Simulation summary

BN (F-43m) by r²SCAN+rVV10 -> atomic volume 5.9 Å³ per atom; vs experimental value: volume = 5.91 Å³/atom (diffraction)
LaMgSi (P63/mmc), (10-12) surface by r²SCAN -> E_surf 0.89 J/m²
MgMoO4·H2O (C2/c) by r²SCAN -> high-frequency dielectric constant ε_∞ (r2SCAN) 2.81
C54 titanium disilicide (Fddd) by r²SCAN -> net magnetic moment μ 0.00 μB/atom
chalcopyrite copper gallium ditelluride by a search for surface states (r²SCAN) -> calculated total in-gap energy width of surface states 0.00 eV, calculated energy by which filled surface states extend into the bandgap 0.00 eV, calculated extension of empty surface states into the gap from the conduction band edge 0.00 eV
H|Si4|CN at +1.5% strain with 17×10¹² electrons per cm² by LDA (charged gate) -> Stark shift of E_g -45 meV, V_G 1.72 V, capacitance-equivalent oxide thickness 1.70 nm
Ba3As2 (tribarium diarsenide) (Cmcm) by r²SCAN+rVV10 -> net magnetic moment μ 0.00 μB/atom
PtY (221) surface (Pm-3m) by r²SCAN+rVV10 -> E_surf 1.45 J/m²